First-principles data

When Al3BP4 (space group P-43m, no. 215) is calculated with WC (remark: doubtful: it includes the strain energy of another functional's geometry), the E_mix (ref. BP and AlP, both F-43m) is 159.4 meV atom⁻¹.
We ran PBEsol on the (010) surface of Pt2Mo-type VNi2 (space group Immm) (8.8 Å film) and found that its specific surface energy is 3.24 J m-2.
We ran rSCAN on WO3 (space group P4/nmm, no. 129) (remark: doubtful: it includes the strain energy of another functional's geometry) and found that its formation energy from the elements is -2.32 eV atom⁻¹. When WO3 (P21/c) is measured, the formation enthalpy is -842.9 kJ/mol.
We ran PBEsol on Al4In2NP5 (space group P1, no. 1) and found that its theoretical gap between the highest occupied and lowest unoccupied levels is 0.000 eV.